Calculated properties

PBE gives platinum a density of states within about 0.2 eV of the Fermi energy of 1.764 states/eV per atom, a Fermi-surface average of v_F of 4.364 10⁵ m/s, an unscreened plasma energy averaged over polarisation directions of 8.857 eV and a ρ × λ (directional average) of 3.483 10⁻¹⁶ Ω m². When it is measured, the plasma energy is 5.1 eV.

LDA predicts that Zr2RuN (P63/mmc) has a density of states within about 0.2 eV of the Fermi energy of 0.410 states/eV per atom.

r²SCAN+D3(BJ)-ATM predicts that ditungsten nitride (I4_1/amd) (on the lattice of Ti2N) has a density of states within about 0.2 eV of the Fermi energy of 0.674 states/eV per atom, an unscreened plasma energy averaged over polarisation directions of 5.897 eV, an ω_p (basal plane) of 5.722 eV, an unscreened plasma frequency along c of 6.232 eV, a ρ × λ (directional average) of 7.458 10⁻¹⁶ Ω m² and a basal-plane ρλ of 7.614 10⁻¹⁶ Ω m².

r²SCAN predicts that Ti2CS (P6_3/mmc) (+2% biaxial strain in the (0001) plane, other dimensions held) has a density of states within about 0.2 eV of the Fermi energy of 0.286 states/eV per atom, a total energy per atom referenced to zero strain of 13.56 meV atom⁻¹ and an average in-plane stress (tensile positive) of 8.311 GPa.

PBEsol predicts that TiCuAl2 (P3m1) has a density of states within about 0.2 eV of the Fermi energy of 0.736 states/eV per atom, an unscreened plasma energy averaged over polarisation directions of 3.831 eV, an ω_p (basal plane) of 4.149 eV, an unscreened plasma frequency along c of 3.099 eV, a ρ × λ (directional average) of 12.15 10⁻¹⁶ Ω m² and a basal-plane ρλ of 10.61 10⁻¹⁶ Ω m².

LDA predicts that LaB6 (Pm-3m) has a density of states within about 0.2 eV of the Fermi energy of 0.135 states/eV per atom.

r²SCAN predicts that TaMoCN (P3m1) has a density of states within about 0.2 eV of the Fermi energy of 0.248 states/eV per atom.

PBEsol gives lead dihydride (P4_2/mnm) a density of states within about 0.2 eV of the Fermi energy of 0.139 states/eV per atom.

PBE gives NiRuAl (P3m1) (on the lattice of NiCuAl) a density of states within about 0.2 eV of the Fermi energy of 0.872 states/eV per atom and a Fermi-surface average of v_F of 2.542 10⁵ m/s.

PBE+D3(BJ) predicts that LaIn3 (Pm-3m) (+4.5% uniaxial strain along [110], other dimensions held) has a density of states within about 0.2 eV of the Fermi energy of 0.528 states/eV per atom, a Fermi-surface average of v_F of 5.750 10⁵ m/s and a σ_uniaxial (tensile > 0) of 3.696 GPa.

PBEsol gives YZnSn (P6_3/mmc) a density of states within about 0.2 eV of the Fermi energy of 0.450 states/eV per atom, an unscreened plasma energy averaged over polarisation directions of 4.195 eV, an ω_p (basal plane) of 3.831 eV, an unscreened plasma frequency along c of 4.841 eV, a ρ × λ (directional average) of 16.83 10⁻¹⁶ Ω m² and a basal-plane ρλ of 20.05 10⁻¹⁶ Ω m².

PBEsol predicts that rock-salt HfN (Fm-3m) (+3% biaxial strain in the (001) plane, other dimensions held) has a density of states within about 0.2 eV of the Fermi energy of 0.318 states/eV per atom, a Fermi-surface average of v_F of 10.38 10⁵ m/s, an unscreened plasma energy averaged over polarisation directions of 8.877 eV, an ω_p (basal plane) of 8.786 eV, an unscreened plasma frequency along c of 9.056 eV and a ρ × λ (directional average) of 6.835 10⁻¹⁶ Ω m². When HfN (Fm-3m) is measured, the plasma energy is 8.01 eV (film, 295 K, Drude-Lorentz fit to published optical spectra).

LDA predicts that Zr2MoN (P6_3/mmc) has a density of states within about 0.2 eV of the Fermi energy of 1.067 states/eV per atom.

AM05 predicts that In (I4/mmm) has a density of states within about 0.2 eV of the Fermi energy of 0.446 states/eV per atom, a Fermi-surface average of v_F of 15.34 10⁵ m/s, an unscreened plasma energy averaged over polarisation directions of 10.79 eV, an ω_p (basal plane) of 10.96 eV, an unscreened plasma frequency along c of 10.43 eV and a ρ × λ (directional average) of 6.972 10⁻¹⁶ Ω m². In the lab, it shows a plasma energy of 10.9 eV (unrestricted Drude plus two-Lorentz fit).

PBEsol gives VTaNbC3 (I4mm) (on the lattice of TiTaNbC3) a density of states within about 0.2 eV of the Fermi energy of 0.429 states/eV per atom, an unscreened plasma energy averaged over polarisation directions of 5.603 eV, an ω_p (basal plane) of 6.437 eV, an unscreened plasma frequency along c of 3.366 eV, a ρ × λ (directional average) of 8.978 10⁻¹⁶ Ω m² and a basal-plane ρλ of 6.937 10⁻¹⁶ Ω m².

PBEsol gives titanium (Fm-3m) a density of states within about 0.2 eV of the Fermi energy of 1.647 states/eV per atom, a Fermi-surface average of v_F of 3.575 10⁵ m/s, a Hill-averaged shear modulus G_H of 37.25 GPa, a polycrystalline Young's modulus (Hill) of 100.8 GPa, an E − E_hcp of 56.43 meV atom⁻¹ and a ν_H of 0.353. Measurements on Ti (P63/mmc) find a shear modulus of 45 GPa (polycrystal, 298 K, commercial purity, grade 1, typical, torsion) and a Young's modulus of 110 GPa (annealed). Measurements on Ti (hcp, P63/mmc) find a Poisson's ratio of 0.321.

r²SCAN gives hexagonal WC (P-6m2) (at 5 GPa) a density of states within about 0.2 eV of the Fermi energy of 0.130 states/eV per atom, an unscreened plasma energy averaged over polarisation directions of 3.174 eV, an ω_p (basal plane) of 3.200 eV, an unscreened plasma frequency along c of 3.120 eV, a ρ × λ (directional average) of 27.67 10⁻¹⁶ Ω m² and a basal-plane ρλ of 26.20 10⁻¹⁶ Ω m².

PBEsol predicts that Ti2HfC3 (I4/mmm) has a density of states within about 0.2 eV of the Fermi energy of 0.141 states/eV per atom, a Hill-averaged shear modulus G_H of 184.1 GPa, a polycrystalline Young's modulus (Hill) of 445.6 GPa, an elastic stiffness constant C11 of 498.4 GPa, an elastic stiffness constant C12 of 154.7 GPa and an elastic stiffness constant C13 of 112.9 GPa.

PBEsol gives 4H-Au (P63/mmc) a density of states within about 0.2 eV of the Fermi energy of 0.292 states/eV per atom, a Fermi-surface average of v_F of 13.03 10⁵ m/s, a Hill-averaged shear modulus G_H of 27.48 GPa, a polycrystalline Young's modulus (Hill) of 78.39 GPa, an elastic stiffness constant C11 of 227.3 GPa and an elastic stiffness constant C12 of 170.2 GPa. In experiments on Au (Fm-3m), the shear modulus is 28.5 GPa (polycrystal, hard-drawn). In experiments on Au (fcc, Fm-3m), the Young's modulus is 81 GPa (293 K).

r²SCAN gives SnGe4C (I-4m2) a density of states within about 0.2 eV of the Fermi energy of 0.162 states/eV per atom.

PBEsol gives ZrRuNiSi2 (I-4m2) a density of states within about 0.2 eV of the Fermi energy of 0.475 states/eV per atom, a Hill-averaged shear modulus G_H of 98.80 GPa, a polycrystalline Young's modulus (Hill) of 254.0 GPa, an elastic stiffness constant C11 of 298.7 GPa, an elastic stiffness constant C12 of 147.1 GPa and an elastic stiffness constant C13 of 136.9 GPa.

PBEsol predicts that ordered Hf0.5Zr0.5N (P4/mmm) has a density of states within about 0.2 eV of the Fermi energy of 0.308 states/eV per atom, a Fermi-surface average of v_F of 10.11 10⁵ m/s, a Hill-averaged shear modulus G_H of 164.3 GPa, a polycrystalline Young's modulus (Hill) of 411.6 GPa, an elastic stiffness constant C11 of 487.9 GPa and an elastic stiffness constant C12 of 225.9 GPa.

PBEsol predicts that PbSn2 (Fm-3m) (on the lattice of PtSn2) (remark: doubtful) has a density of states within about 0.2 eV of the Fermi energy of 0.389 states/eV per atom.

PBEsol predicts that half-Heusler MgNiBi has a density of states within about 0.2 eV of the Fermi energy of 0.481 states/eV per atom, a Fermi-surface average of v_F of 6.793 10⁵ m/s, a Hill-averaged shear modulus G_H of 39.14 GPa, a polycrystalline Young's modulus (Hill) of 100.3 GPa, an elastic stiffness constant C11 of 133.6 GPa and an elastic stiffness constant C12 of 47.94 GPa.

PBEsol gives PdMg (P4/mmm) a density of states within about 0.2 eV of the Fermi energy of 0.278 states/eV per atom, a Fermi-surface average of v_F of 9.455 10⁵ m/s, a Hill-averaged shear modulus G_H of 41.83 GPa, a polycrystalline Young's modulus (Hill) of 111.1 GPa, an elastic stiffness constant C11 of 159.8 GPa and an elastic stiffness constant C12 of 66.67 GPa.

PBEsol predicts that CsCl-type ScRu has a density of states within about 0.2 eV of the Fermi energy of 0.926 states/eV per atom, an unscreened plasma energy averaged over polarisation directions of 7.547 eV and a ρ × λ (directional average) of 6.200 10⁻¹⁶ Ω m².

PBE predicts that TaWCu2 (Fm-3m) has a density of states within about 0.2 eV of the Fermi energy of 1.111 states/eV per atom and a Fermi-surface average of v_F of 2.994 10⁵ m/s.

PBEsol gives Li (Im-3m) a density of states within about 0.2 eV of the Fermi energy of 0.483 states/eV per atom, a Fermi-surface average of v_F of 8.310 10⁵ m/s, a Hill-averaged shear modulus G_H of 4.17 GPa, a polycrystalline Young's modulus (Hill) of 11.33 GPa, an elastic stiffness constant C11 of 14.43 GPa and an elastic stiffness constant C12 of 12.90 GPa. As measured, it has a shear modulus of 4.23 GPa (bcc), a Young's modulus of 11.7 GPa (bcc), a C11 of 13.5 GPa (cubic, single crystal, 298 K, adiabatic) and a C12 of 11.4 GPa (single crystal, 298 K, adiabatic).

TPSS predicts that AgMo (Cmme) has a density of states within about 0.2 eV of the Fermi energy of 0.597 states/eV per atom and a Fermi-surface average of v_F of 5.616 10⁵ m/s.

AM05 gives LuIn3 (Pm-3m) a density of states within about 0.2 eV of the Fermi energy of 0.426 states/eV per atom.

WC gives ordered Ta0.5Nb0.5C (P4/mmm) a density of states within about 0.2 eV of the Fermi energy of 0.335 states/eV per atom and a Fermi-surface average of v_F of 8.605 10⁵ m/s.

LDA predicts that Ti2CSn MAX phase (P6_3/mmc) (+1% uniaxial strain along [0001]) has a density of states within about 0.2 eV of the Fermi energy of 0.459 states/eV per atom, a total energy per atom referenced to zero strain of 1.046 meV atom⁻¹ and a σ_uniaxial (tensile > 0) of 2.451 GPa.